DFT results

With r²SCAN+rVV10, we obtain for La4Bi3Te in P2/c (+1% biaxial strain in the (100) plane) a mean density of states in a window of roughly ±0.4 eV centred on EF of 0.345 states/eV per atom, a strain energy per atom of 1.722 meV per atom and a mean in-plane stress σ∥ (positive = tensile) of 0.770 GPa. With PET-OMat-S (machine-learned potential), we obtain for Sr₂MgSe₃ (strontium magnesium selenide) in Immm, No. 71 (remark: without LO-TO splitting) an ω_max(Γ) of 202 1/cm. Calculations on CrZrN2 in C2/m (spins parallel) with BLYP yield an atomic volume of 11.1 Å^3/atom. With rev-vdW-DF2, we obtain for SnS (tin sulfide) in Imm2, No. 44 (-1% uniaxial deformation along [001]) an a-axis length of 4.138 Å, a b of 5.813 Å, a lattice parameter c of 4.074 Å, a volumetric mass density of 5.109 g/cc, an avg. NN distance rNN of 2.902 Å and a shortest Sn–neighbor distance in the first coordination shell of 2.902 Å. Experimentally, unstrained SnS (orthorhombic, Pnma) has a density of 5.22 g/cm³ (298 K). Calculations on CuCPS in R3m, No. 160 with HSE06 yield a ΔHf of 0.50 eV atom⁻¹. With HSE06, we obtain for MnReB₈ (manganese rhenium boride) in P2/m, No. 10 a calculated E_gap of 0.00 eV. Calculations on C₂F₃N in P2₁/c, No. 14 (at 1.5 GPa) with r²SCAN+D3(BJ)+SOC (remark: doubtful) yield a directional harmonic mean hole mass ⟨1/mh*⟩⁻¹ of 5.549 m_0. With r2SCAN, we obtain for Hf₃ZrSb₂As₂ in P3̄m1, No. 164 (-1.5% (101̄0) biaxial strain) (remark: doubtful: the average over energy may be far from the value at the Fermi level itself, and can even change the other way) a mean density of states in a window of roughly ±0.4 eV centred on EF of 0.272 states/eV per atom. Calculations on AuCl₃ (gold chloride) in P2₁/c, No. 14 (-1% uniaxial deformation along [100]) with HSE06+D3 yield an atomic volume of 28.3 Å^3/atom. Experimentally, unstrained AuCl3 (P21/c) has a volume of 26.81 Å³/atom (diffraction). Calculations on RaSrCaFeS6 in F-43m (no spin) with PBEsol yield a mean density of states in a window of roughly ±0.4 eV centred on EF of 1.159 states/eV per atom and an energy difference E − E(FM start) of 551.9 meV per Fe atom. Calculations on Pd4Ag2AlZn in P4/mmm with optB86b-vdW yield a mean density of states in a window of roughly ±0.2 eV centred on EF of 0.268 states/eV per atom. Calculations on Na₄CsH₅ (sodium cesium hydride) in R3̄m, No. 166 with PET-MAD-S 1.6 (machine-learned potential) yield a VRH shear modulus G of 15.74 GPa, a VRH Young's modulus of 36.10 GPa, a stiffness matrix element C11 of 37.87 GPa, a stiffness matrix element C12 of 9.92 GPa, a stiffness matrix element C13 of 4.71 GPa and a stiffness matrix element C33 of 39.00 GPa. With r²SCAN+D3(BJ), we obtain for C₁₄H₉I in Pnma, No. 62 (at 3 GPa) an atomic volume of 9.6 Å^3/atom. Experimentally, C14H9I (Pnma) at ambient pressure has a volume of 11.48 Å³/atom (293 K, diffraction). Calculations on LiRuPb₂O₆ (lithium ruthenium lead oxide) in R3, No. 146 with LDA yield a mean density of states in a window of roughly ±0.2 eV centred on EF of 0.489 states/eV per atom and a largest local spin magnetic moment μ_spin of 0.003 μ_B. Calculations on KAuCl4 in C2/c with SCAN+rVV10 (remark: doubtful) yield an average electron effective mass of 5.12 m_0. With LDA, we obtain for Ne in P63/mmc an average electron effective mass of 0.72 m_0. In experiments on Ne (solid, Fm-3m), the electron mass is 0.5 m_e (from Wannier series of Xe impurity, impurity exciton spectra).